First-principles data

- Au5Mn2Pd5 (space group C2/m, #12): DFT-r2SCAN formation energy -0.30 eV/atom
- Ce2CuIr3 (space group R-3m, #166): DFT-r2SCAN formation energy -0.69 eV/atom
- SnSrZn (space group P63/mmc, #194): DFT-r2SCAN formation energy -0.62 eV/atom
- CsO8PdRu2 (space group C2/m, #12): DFT-r2SCAN formation energy -0.95 eV/atom
- CLa2MgY (space group P4/mmm, #123): DFT-r2SCAN formation energy -0.17 eV/atom
- AgBaLuS2Te (space group P21/m, #11): r²SCAN+rVV10 formation energy -1.78 eV/atom
- RhRuV (space group P63/mmc, #194): DFT-r2SCAN formation energy -0.32 eV/atom
- Au4Ge2Sc3 (space group P-62m, #189): DFT-r2SCAN formation energy -0.75 eV/atom
- Ca2Ga2MgPd5 (space group P4/mbm, #127): DFT-r2SCAN formation energy -0.72 eV/atom
- GeNiP (space group Pmn21, #31): DFT-r2SCAN formation energy -0.27 eV/atom
- Li2CeCu2S4 (space group C2/m): DFT-r2SCAN formation energy -1.26 eV/atom
- Cu2F8TlY (space group I422, #97): r²SCAN+U formation energy -2.74 eV/atom
- At2Br5Ca2Fr3 (space group I4/mmm, #139): r²SCAN+rVV10 formation energy -2.04 eV/atom
- Ca2F8Ru (space group C2/m, #12): DFT-r2SCAN formation energy -3.23 eV/atom
- In2LaPd4Sr (space group P-6m2, #187): DFT-r2SCAN formation energy -0.77 eV/atom
- CuF7IrNa2 (space group Imma, #74): DFT-r2SCAN formation energy -2.19 eV/atom
- FePt (iron platinum) (space group Cm, #8): DFT-r2SCAN formation energy -0.25 eV/atom; vs measured: FePt (P4/mmm): formation enthalpy = -45.9 kJ/mol (give or take 0.02)
- MgPd15Sb4 (space group P4/mmm): DFT-r2SCAN formation energy -0.40 eV/atom
- Bi2Pd8S (space group Immm, #71): DFT-r2SCAN formation energy -0.20 eV/atom
- C20H14Cl6Hg3N4 (space group P-1, #2): r²SCAN+rVV10 formation energy -0.12 eV/atom
- BiSTi2 (space group R-3m, #166): DFT-r2SCAN formation energy -0.85 eV/atom
- Mg2MnN4Nb (space group P2/m, #10): DFT-r2SCAN formation energy -1.01 eV/atom
- Sc6CoPt5 (space group Cmmm): DFT-r2SCAN formation energy -1.16 eV/atom
- AsGe2Ni8 (space group Immm, #71): DFT-r2SCAN formation energy -0.18 eV/atom